{"formula": "ordered Cd0.5Hg0.5S", "sg": "Pna21, #33", "case": "P_S (site 2 of 2), substitution level 1/16", "xc": "HSE06", "calculated width of the largest electronic gap close to EF [eV]": 1.096, "calculated energy of the lowest unoccupied state relative to the highest occupied state [eV]": 0.000}
{"formula": "AcAlS3", "sg": "C2/m, #12", "case": "Cl_S (next to 2 Al), substitution level 1/18", "xc": "HSE06", "calculated width of the largest electronic gap close to EF [eV]": 2.695, "calculated energy of the lowest unoccupied state relative to the highest occupied state [eV]": 0.000}
{"formula": "Ag3Ga2AlSe6", "sg": "I-4, #82", "case": "Zn_Ga (site 2 of 3), substitution level 1/4", "xc": "r2SCAN", "calculated width of the largest electronic gap close to EF [eV]": 1.201, "calculated energy of the lowest unoccupied state relative to the highest occupied state [eV]": 0.000}
{"formula": "Rb2ZnAsH", "sg": "P21/m, #11", "case": "neutral V_H, 30-site supercell", "xc": "PBEsol", "calculated width of the largest electronic gap close to EF [eV]": 0.635, "calculated energy of the lowest unoccupied state relative to the highest occupied state [eV]": 0.256}
{"formula": "Ga3Al3N5P", "sg": "Cm, #8", "case": "neutral Al_i, 36-site supercell", "xc": "HSE06", "calculated width of the largest electronic gap close to EF [eV]": 0.884, "calculated energy of the lowest unoccupied state relative to the highest occupied state [eV]": 0.000}
{"formula": "alpha-Li7VN4", "case": "neutral vanadium on the Li site (next to 4 Li, 4 N and 2 V), 48-site supercell", "xc": "HSE06", "remark": "doubtful", "calculated width of the largest electronic gap close to EF [eV]": 2.031}
{"formula": "LiZnCl3", "sg": "C2/m", "case": "neutral Zn vacancy, 30-atom cell", "xc": "HSE06+D3(BJ)", "calculated width of the largest electronic gap close to EF [eV]": 3.433, "calculated energy of the lowest unoccupied state relative to the highest occupied state [eV]": 2.186, "total magnetic moment per cell [μB]": 2, "maximum local spin moment [μB]": 0.864}
{"formula": "Zn2SiO4-II", "lab value": "Zn2SiO4 (willemite, R-3): band gap 5.4 eV", "xc": "HSE12s", "calculated width of the largest electronic gap close to EF [eV]": 5.211, "calculated energy of the lowest unoccupied state relative to the highest occupied state [eV]": 5.211}
{"formula": "α-CuInSe2", "case": "Hg_Cu, substitution level 1/8", "lab value": "undoped CuInSe2 (chalcopyrite, I-42d): band gap 1.02 eV (approximate)", "xc": "HSE06", "calculated width of the largest electronic gap close to EF [eV]": 0.542, "calculated energy of the lowest unoccupied state relative to the highest occupied state [eV]": 0.000}
{"formula": "AgHgSBr", "sg": "Pmma, #51", "case": "Au_Hg (site 1 of 2), Au doping level: 25%", "xc": "LDA", "calculated width of the largest electronic gap close to EF [eV]": 0.985, "calculated energy of the lowest unoccupied state relative to the highest occupied state [eV]": 0.000}
{"formula": "I", "sg": "Cmcm, #63", "lab value": "I (Cmce): band gap 1.3 eV", "xc": "rVV10", "remark": "doubtful: it relaxed to a cell whose proportions differ from the given one's by over 8%", "calculated width of the largest electronic gap close to EF [eV]": 0.820, "calculated energy of the lowest unoccupied state relative to the highest occupied state [eV]": 0.820}
{"formula": "Li2MgGeS4", "sg": "I-4, #82", "case": "Sb_Ge, substitution level 1/5", "xc": "r2SCANh", "calculated width of the largest electronic gap close to EF [eV]": 1.870, "calculated energy of the lowest unoccupied state relative to the highest occupied state [eV]": 1.106, "total magnetic moment per cell [μB]": 1, "maximum local spin moment [μB]": 0.156}
{"formula": "ordered In0.4Ga0.2Al0.4As", "sg": "I-4m2, #119", "case": "neutral Al_i, 50-site supercell", "xc": "PBEsol", "calculated width of the largest electronic gap close to EF [eV]": 0.685, "calculated energy of the lowest unoccupied state relative to the highest occupied state [eV]": 0.000}
{"formula": "B4P3As", "sg": "Amm2", "case": "neutral Cu interstitial, 32-atom cell", "xc": "optB86b-vdW+U", "calculated width of the largest electronic gap close to EF [eV]": 1.095, "calculated energy of the lowest unoccupied state relative to the highest occupied state [eV]": 0.000}
{"formula": "orthorhombic Cu2ZnSiSe4", "case": "Te_Se (site 3 of 3), substitution level 1/16", "lab value": "undoped Cu2ZnSiSe4 (wurtz-stannite, Pmn21): band gap 2.2 eV (300 K, indirect)", "xc": "HSE06", "calculated width of the largest electronic gap close to EF [eV]": 1.695, "calculated energy of the lowest unoccupied state relative to the highest occupied state [eV]": 1.695}
{"formula": "HgZn5S3Se3", "sg": "Pmm2, #25", "case": "As_S (site 2 of 3), substitution level 1/6", "xc": "TASK", "calculated width of the largest electronic gap close to EF [eV]": 1.940, "calculated energy of the lowest unoccupied state relative to the highest occupied state [eV]": 0.000}
{"formula": "NaLaTi2O6", "sg": "R3, #146", "case": "neutral Ti_La, 40-site supercell", "xc": "vdW-DF-cx", "calculated width of the largest electronic gap close to EF [eV]": 2.145, "calculated energy of the lowest unoccupied state relative to the highest occupied state [eV]": 0.356}
{"formula": "R-phase BiFeO3", "xc": "MS0", "calculated width of the largest electronic gap close to EF [eV]": 1.909, "calculated energy of the lowest unoccupied state relative to the highest occupied state [eV]": 1.909}
{"formula": "ZrSi2C3", "sg": "Pmm2", "case": "neutral C vacancy (site 4 of 4), 48-atom cell", "xc": "HISS", "calculated width of the largest electronic gap close to EF [eV]": 0.978}
{"formula": "MgB4", "sg": "Pnma, #62", "xc": "HSE12s", "calculated width of the largest electronic gap close to EF [eV]": 0.608, "calculated energy of the lowest unoccupied state relative to the highest occupied state [eV]": 0.608}
{"formula": "In2Ga4P5As", "sg": "P3m1, #156", "xc": "HSE06", "calculated width of the largest electronic gap close to EF [eV]": 1.679, "calculated energy of the lowest unoccupied state relative to the highest occupied state [eV]": 1.679}
{"formula": "Cs2PdH2", "sg": "I4/mmm, #139", "case": "neutral V_H, 25-site supercell", "xc": "HSE06", "calculated width of the largest electronic gap close to EF [eV]": 0.980, "calculated energy of the lowest unoccupied state relative to the highest occupied state [eV]": 0.980, "total magnetic moment per cell [μB]": 1, "maximum local spin moment [μB]": 0.047}
{"formula": "LiC2O2", "sg": "C2/m", "case": "P substituting for C (site 2 of 2), 1 in 20", "xc": "HSE06", "calculated width of the largest electronic gap close to EF [eV]": 1.876, "calculated energy of the lowest unoccupied state relative to the highest occupied state [eV]": 1.876, "total magnetic moment per cell [μB]": 1, "maximum local spin moment [μB]": 0.125}
{"formula": "trigonal silver fulminate (AgNCO)", "sg": "R-3, #148", "xc": "HSE06", "calculated width of the largest electronic gap close to EF [eV]": 4.232, "calculated energy of the lowest unoccupied state relative to the highest occupied state [eV]": 4.232}
{"formula": "ordered Cd0.75Zn0.25Se0.625Te0.375", "sg": "P3m1, #156", "xc": "LC-ωPBE", "calculated width of the largest electronic gap close to EF [eV]": 5.645, "calculated energy of the lowest unoccupied state relative to the highest occupied state [eV]": 5.645}
{"formula": "NaHS", "sg": "R3m, #160", "xc": "r2SCANh", "calculated width of the largest electronic gap close to EF [eV]": 4.573, "calculated energy of the lowest unoccupied state relative to the highest occupied state [eV]": 4.573}
{"formula": "TaNb3O10", "sg": "P1", "xc": "r2SCAN+rVV10", "calculated width of the largest electronic gap close to EF [eV]": 2.677, "calculated energy of the lowest unoccupied state relative to the highest occupied state [eV]": 2.677}
{"formula": "RbLi2YCl6", "sg": "R-3", "case": "neutral Cl vacancy, 40-atom cell", "xc": "HSE06", "calculated width of the largest electronic gap close to EF [eV]": 4.725, "calculated energy of the lowest unoccupied state relative to the highest occupied state [eV]": 1.485, "total magnetic moment per cell [μB]": 1, "maximum local spin moment [μB]": 0.244}
{"formula": "MgTl2SnS4", "sg": "I-42m, #121", "xc": "HSE06", "calculated width of the largest electronic gap close to EF [eV]": 1.490, "calculated energy of the lowest unoccupied state relative to the highest occupied state [eV]": 1.490}
{"formula": "α-quartz GeO2", "sg": "P3121", "lab value": "band gap 6.6 eV (hexagonal, quartz type)", "xc": "HSE06", "calculated width of the largest electronic gap close to EF [eV]": 5.477, "calculated energy of the lowest unoccupied state relative to the highest occupied state [eV]": 5.477}
{"formula": "ordered Mg0.375Zn0.625Se0.5Te0.5", "sg": "Pm, #6", "case": "Sb_Te (site 3 of 4), substitution level 1/8", "xc": "r2SCAN", "calculated width of the largest electronic gap close to EF [eV]": 1.234, "calculated energy of the lowest unoccupied state relative to the highest occupied state [eV]": 0.000}
{"formula": "GaAl2PAs2", "sg": "P3m1, #156", "case": "Cd_Ga (next to 1 As and 3 P), substitution level 1/8", "xc": "r2SCAN+rVV10", "calculated width of the largest electronic gap close to EF [eV]": 1.538, "calculated energy of the lowest unoccupied state relative to the highest occupied state [eV]": 0.000}